Task: estimate the r2SCAN result for NbFeIr2 (P4/mmm) (remark: doubtful).
Answer: shear modulus (Hill average) 118.2 GPa, Young's modulus (Hill average) 308.1 GPa, elastic constant C11 342.7 GPa, elastic constant C12 187.2 GPa, elastic constant C13 223.0 GPa and elastic constant C33 415.0 GPa

Task: estimate the PET-OMat-S (machine-learned potential) result for K₂PdS₂ (No. 36) (remark: without LO-TO splitting).
Answer: highest zone-center phonon frequency 312 cm-1

Q: What does r2SCAN-L give for MoNi7 (Fm-3m) (remark: doubtful: it includes the strain energy of another functional's geometry)?
A: The formation energy is 0.1 eV/atom.

Task: estimate the r2SCAN result for MnNi2In3 (P4/mmm).
Answer: elastic Debye temperature 284.3 K

Task: estimate the SOGGA11 result for Si7Ge2Sn5 (R3m) (at 4 GPa).
Answer: calculated band gap 0.0 eV

Q: What does PET-MAD-S 1.6 (machine-learned potential) give for CuAl₂SbSe₂ (No. 119)?
A: The shear modulus (Hill average) is 28.89 GPa, the Young's modulus (Hill average) is 74.64 GPa, the elastic constant C11 is 106.2 GPa, the elastic constant C12 is 26.94 GPa, the elastic constant C13 is 47.32 GPa and the elastic constant C33 is 81.90 GPa.

Task: estimate the WC result for Li3AgCl4 (R3m).
Answer: calculated band gap 2.6 eV

Q: What does PET-MAD-S 1.6+D3(BJ) (machine-learned potential) give for C₁₁H₂₄Cl₆Ga₂Te₂ (No. 2)?
A: The formation energy is -0.4 eV/atom.

Experiment gives ZrSi (Pnma) a volume of 17.41 Å³/atom (diffraction).
Q: What does HSE06 give for FeB-type ZrSi?
A: The volume is 17 Å³/atom.

Q: What does r2SCAN give for Pt₃CuZn₄ (No. 63)?
A: The formation energy is -0.5 eV/atom.

Q: What does r2SCAN give for SbScO₃ (No. 160)?
A: The density is 4.800 g/cm³, the mean distance to the nearest neighbour is 2.013 Å, the lattice constant a is 5.867 Å, the lattice constant c is 7.477 Å and the mean distance from the Sc site to its 5 nearest neighbours is 2.122 Å.

Q: What does SCAN give for TiTaIrCo₅ (No. 25)?
A: The density of states within about 0.2 eV of the Fermi level is 0.696 states/eV per atom.

In experiments on unstrained LaNbO4 (monoclinic fergusonite, C2/c), the band gap is 4.35 eV (powder, UV-vis diffuse reflectance).
Task: estimate the HSE06 result for fergusonite LaNbO₄ (No. 15) (strained +0.75% in shear between [100] and [010]).
Answer: calculated smallest direct gap 5.515 eV, hole mass (harmonic mean over directions) 1.709 m_e, energy relative to the unstrained cell 0.092 meV/atom and shear stress 0.198 GPa

Task: estimate the PBEsol result for RbFeI3 (P63/mmc) (spins parallel).
Answer: density of states within about 0.4 eV of the Fermi level 0.700 states/eV per atom, spin polarisation near the Fermi level -93.63 % and largest spin moment on one atom 3.333 μB

Task: estimate the r2SCAN+D3(BJ)-ATM result for In4SnTe4 (Pa-3).
Answer: formation energy -0.4 eV/atom

Task: estimate the SevenNet-l3i5 (machine-learned potential) result for AgCu₂TiSe₄ (No. 121).
Answer: volume 24 Å³/atom

Task: estimate the r2SCAN result for Zr3NbMg2C2 (P3m1).
Answer: volume 18 Å³/atom

Q: What does r2SCAN+rVV10 give for MnGeO₂ (No. 36) ((010) in-plane biaxial strain of +2%)?
A: The volume is 13 Å³/atom.

Task: estimate the PET-MAD-S 1.6 (machine-learned potential) result for PdCu4 (P42/m) (+2.4% biaxial strain in the (001) plane, other dimensions held).
Answer: energy relative to the unstrained cell 11.19 meV/atom and mean in-plane stress, positive in tension 5.881 GPa

Task: estimate the MACE-MPA-0 (machine-learned potential) result for MgFe₂B₂ (No. 139) (remark: not the ground state).
Answer: elastic constant C44 83.62 GPa and Poisson's ratio (Hill average) 0.296

Task: estimate the MACE-MPA-0 (machine-learned potential) result for RbScHf2O6 (P4/mmm).
Answer: elastic constant C44 43.26 GPa, Poisson's ratio (Hill average) 0.271, longitudinal speed of sound in a polycrystal 5.972 km/s, transverse speed of sound in a polycrystal 3.349 km/s and elastic Debye temperature 447.9 K

Q: What does SevenNet-l3i5 (machine-learned potential) give for Sc₂Fe₂CoAl (No. 12) ((100) in-plane biaxial strain of -1%)?
A: The volume is 14 Å³/atom.

Task: estimate the r2SCAN-L result for Y₂CoWO₆ (No. 148) (nonmagnetic calculation) (remark: doubtful: it includes the strain energy of another functional's geometry).
Answer: energy relative to the ferromagnetic start 1023 meV per Co atom

Q: What does LDA give for LiPd2Zn (Fm-3m)?
A: The density of states within about 0.2 eV of the Fermi level is 0.166 states/eV per atom and the mean Fermi velocity is 10.67 10⁵ m/s.